We ran HSE06 on YScAg4 (C2/m) (+1.5% biaxial strain in the (010) plane) and found that its volume per atom is 20.5 A^3/atom.

Experiment gives PtFe3 (Pm-3m) a volume of 14.49 Å³/atom (diffraction). When L12 PtFe3 (#221) is calculated with PBEsol, the volume per atom is 12.4 A^3/atom.